DFT results

BiSc3Se2TeS3, free-standing 2D crystal
functional: DFT (LDA)
remark: doubtful: it includes the strain energy of another functional's geometry
E_f: -1.38 eV atom⁻¹

GeCO4 (Cc, #9)
functional: MACE-MPA-0 (machine-learned potential)
Debye temperature derived from elastic moduli: 384.2 K

HfZrAs4 (Pmn2_1, #31), (100) facet, slab thickness = 3.7 Å
functional: vdW-DF-C09
remark: doubtful
density of states N(E) averaged over approximately E_F ± 0.2 eV: 0.224 states/eV per atom

tetragonal HfO2, (100) facet, slab thickness = 5.3 Å
functional: DFT (PBE)
ionization potential (IP): 4.84 eV

WP (P-6m2, #187), neutral P-on-W antisite defect (PW), 36-atom supercell
functional: DFT (r2SCAN)
mean outward relaxation of the nearest neighbours around the defect: 0.003 angstrom
maximum host-atom displacement: 0.068 angstrom

HfSSe (P3m1)
functional: DFT (LDA)
remark: doubtful: it includes the strain energy of another functional's geometry
E_f: -1.51 eV atom⁻¹

HfFeSe (F-43m, #216), (110) facet, slab thickness = 10.1 Å
functional: DFT (PBE)
remark: doubtful
electronic DOS g(E_F): 0.339 states/eV per atom

Zr3SiO8 (Cmmm), Bi substituting for Zr (site 2 of 2), 1 in 6
functional: mBJ
net spin magnetization integrated over the cell: 0.933 Bohr magnetons
maximum site-projected spin moment: 0.142 Bohr magnetons

CaMnSn (P4/nmm, #129), (100) facet, slab thickness = 4.4 Å
functional: DFT (r2SCAN)
remark: not the ground state
density of states N(E) averaged over approximately E_F ± 0.2 eV: 0.697 states/eV per atom
spin polarization ratio near the Fermi energy: -31.73 %
maximum site-projected spin moment: 4.064 Bohr magnetons

Nb4ZnAg2Al6Si3 (Pmm2)
functional: DFT (PBE)
remark: doubtful: the cell and its end members may not have kept one structure
enthalpy of mixing ΔH_mix from the Pmm2 end members Nb4Zn3Al6Si3 and Nb4Ag3Al6Si3: -23.08 meV per atom

FeB-type YNi (Pnma)
functional: DFT (PBE)
V/N: 20.3 Å3/atom
expt.: volume = 20.34 Å³/atom (diffraction)

Mg4TeSe3 (P-43m, #215)
functional: revPBE
calculated max. energy gap near E_F: 2.221 eV
calculated E_LUMO − E_HOMO: 2.221 eV